First-principles data

* corundum-type Mg4Ta2O9 (P-3c1): rev-vdW-DF2 mean atomic volume 10.9 Å^3/atom [measured: volume 10.82 Å³/atom (diffraction)]